Task: estimate the DFT-PBEsol result for Nb3Se in Pm-3n (remark: without LO-TO splitting).
Answer: maximum zone-center phonon frequency (no LO-TO splitting) 294 cm-1

Q: What does PET-OMat-S (machine-learned potential) give for OsBa₂N₂ in I4/mmm, #139 (remark: without LO-TO splitting)?
A: The maximum zone-center phonon frequency (no LO-TO splitting) is 893 cm-1.

Experimentally, unstrained Se (trigonal, P3121) has a highest zone-centre phonon of 233 cm⁻¹ (vibrational spectroscopy).
Task: estimate the MACE-MPA-0+D3(BJ) (machine-learned potential) result for trigonal elemental selenium (+4.5% axial strain along [112̄0] at fixed cross-section) (remark: without LO-TO splitting).
Answer: maximum zone-center phonon frequency (no LO-TO splitting) 213 cm-1

Task: estimate the MACE-MPA-0 (machine-learned potential) result for CuAg₅Ni₄ in P4/mmm, #123 (remark: without LO-TO splitting).
Answer: maximum zone-center phonon frequency (no LO-TO splitting) 200 cm-1

Task: estimate the DFT-PBEsol result for K2ZrPoO6 in Fm-3m (remark: without LO-TO splitting).
Answer: maximum zone-center phonon frequency (no LO-TO splitting) 770 cm-1

Q: What does hybrid DFT (HSE06) give for Cr₃Mo₂C₂ in C2/m, #12 (remark: without LO-TO splitting)?
A: The maximum zone-center phonon frequency (no LO-TO splitting) is 617 cm-1.

Q: What does DFT (r2SCAN) give for RhRbSe₂ in R3̄m, #166 (remark: without LO-TO splitting)?
A: The maximum zone-center phonon frequency (no LO-TO splitting) is 230 cm-1.

Task: estimate the PET-OMat-S (machine-learned potential) result for PdNiFe₂ in P4/nmm, #129 (remark: without LO-TO splitting).
Answer: maximum zone-center phonon frequency (no LO-TO splitting) 277 cm-1

Task: estimate the hybrid DFT (HSE06) result for Au₃Hf₅ in P4/mmm, #123 (remark: without LO-TO splitting).
Answer: maximum zone-center phonon frequency (no LO-TO splitting) 162 cm-1

Q: What does DFT-PBEsol give for AgPd₂Sr₂ in P4/mbm, #127 (remark: without LO-TO splitting)?
A: The maximum zone-center phonon frequency (no LO-TO splitting) is 167 cm-1.

Q: What does DFT-PBEsol give for Cr₅V in Cmmm, #65 (remark: without LO-TO splitting)?
A: The maximum zone-center phonon frequency (no LO-TO splitting) is 352 cm-1.

Experiment gives YTaO4 (C2/c) a highest zone-centre phonon of 825 cm⁻¹ (powder, Raman at room temperature).
Q: What does DFT-PBEsol give for YTaO4 in Cmc21 (remark: without LO-TO splitting)?
A: The maximum zone-center phonon frequency (no LO-TO splitting) is 887 cm-1.

Q: What does PET-MAD-S 1.6 (machine-learned potential) give for InAlMgS₂Te₂ in C2, #5 (remark: without LO-TO splitting)?
A: The maximum zone-center phonon frequency (no LO-TO splitting) is 429 cm-1.

Q: What does PET-OMat-S (machine-learned potential) give for CrCo7 in P4/mmm (remark: without LO-TO splitting)?
A: The maximum zone-center phonon frequency (no LO-TO splitting) is 240 cm-1.

Task: estimate the DFT-PBEsol result for CuV₃ in Cmmm, #65 (remark: without LO-TO splitting).
Answer: maximum zone-center phonon frequency (no LO-TO splitting) 285 cm-1

Q: What does DFT (LDA) give for Cd₂SnFe₃ in P4/mmm, #123 (remark: doubtful: it relaxed to a cell whose proportions differ from the given one's by over 8%; without LO-TO splitting)?
A: The maximum zone-center phonon frequency (no LO-TO splitting) is 232 cm-1.

Task: estimate the PET-OMAD-S (machine-learned potential) result for HgBe₃S₄ in P4̄3m, #215 (remark: without LO-TO splitting).
Answer: maximum zone-center phonon frequency (no LO-TO splitting) 561 cm-1

Q: What does MACE-MPA-0 (machine-learned potential) give for AlCu₈ in I4/mmm, #139 (remark: without LO-TO splitting)?
A: The maximum zone-center phonon frequency (no LO-TO splitting) is 276 cm-1.

Task: estimate the DFT-PBEsol result for Mo₁₅Ta in Pm3̄m, #221 (remark: without LO-TO splitting).
Answer: maximum zone-center phonon frequency (no LO-TO splitting) 269 cm-1

Q: What does DFT-PBEsol give for SnInNaF₆ in P312, #149 (remark: without LO-TO splitting)?
A: The maximum zone-center phonon frequency (no LO-TO splitting) is 520 cm-1.

Q: What does MACE-MPA-0 (machine-learned potential) give for Ni₃TaSi₅ in Imm2, #44 (remark: without LO-TO splitting)?
A: The maximum zone-center phonon frequency (no LO-TO splitting) is 334 cm-1.

Task: estimate the MACE-MPA-0 (machine-learned potential) result for FePdMn₄ in Amm2, #38 (remark: without LO-TO splitting).
Answer: maximum zone-center phonon frequency (no LO-TO splitting) 217 cm-1

Task: estimate the SevenNet-0 (machine-learned potential) result for NdSCl in P4/nmm, #129 (remark: without LO-TO splitting).
Answer: maximum zone-center phonon frequency (no LO-TO splitting) 280 cm-1

Task: estimate the HISS result for AlFeRuTa in F4̄3m, #216 (remark: without LO-TO splitting).
Answer: maximum zone-center phonon frequency (no LO-TO splitting) 335 cm-1